When BiSb3Te6 (alloy, R-3m) is measured, the band gap is 0.17 eV (FTIR absorption edge). BiSb₃Te₆ in Imm2 was studied in HISS, where its calculated band gap equals 0.00 eV. A neutral Ti monovacancy (V_Ti) (site 1 of 2) in Ti₃Ir in Immm (36-atom supercell) was studied in PBEsol, where its density of states within about 0.4 eV of the Fermi level equals 1.079 states/eV per atom.